{"formula": "Mg6WTeO12", "sg": "R-3", "xc": "DFT (r2SCAN)", "E_f [eV/atom]": -2.60}
{"formula": "Mo4 Se5 Te3", "sg": "Pm", "xc": "SevenNet-0+D3(BJ) (machine-learned potential)", "E_f [eV/atom]": -0.58}
{"formula": "Ge2 Se1 Sn1 Te2", "sg": "P-3m1", "xc": "PET-OMat-S (machine-learned potential)", "E_f [eV/atom]": -0.17}
{"formula": "O6 Ru1 Sn1 Sr2", "sg": "I4/m", "xc": "DFT (PBEsol)", "remark": "doubtful: it includes the strain energy of another functional's geometry", "E_f [eV/atom]": -2.03}
{"formula": "Li2 O6 S1 Zr1", "sg": "R3", "xc": "DFT (r2SCAN)", "remark": "doubtful: two programs disagree under PBEsol", "E_f [eV/atom]": -2.15}
{"formula": "Ba1 O6 S1 Si1", "sg": "F-43m", "xc": "DFT (LDA)", "E_f [eV/atom]": -1.85}
{"formula": "Ge4 Si3 Ta1", "sg": "P-4m2", "xc": "DFT (PBEsol)", "E_f [eV/atom]": 0.39}
{"formula": "In2GaP3", "sg": "C2221", "xc": "DFT (PBE)", "E_f [eV/atom]": -0.28}
{"formula": "Al1 Bi2 O6 Sc1", "sg": "R3", "xc": "DFT (PBEsol)", "E_f [eV/atom]": -2.25}
{"formula": "Hf1 La2 N2 Te2", "sg": "P-6m2", "xc": "MACE-MPA-0 (machine-learned potential)", "E_f [eV/atom]": -1.05}
{"formula": "As12 Cr1 Ir2 La1 Mn1", "sg": "P-1", "xc": "DFT (PBE)", "E_f [eV/atom]": -0.43}
{"formula": "Heusler Co2FeGe", "xc": "DFT (PBEsol)", "E_f [eV/atom]": -0.19, "expt.": "formation enthalpy -46.39 kJ/mol (powder, 298 K, high-temperature direct synthesis calorimetry)"}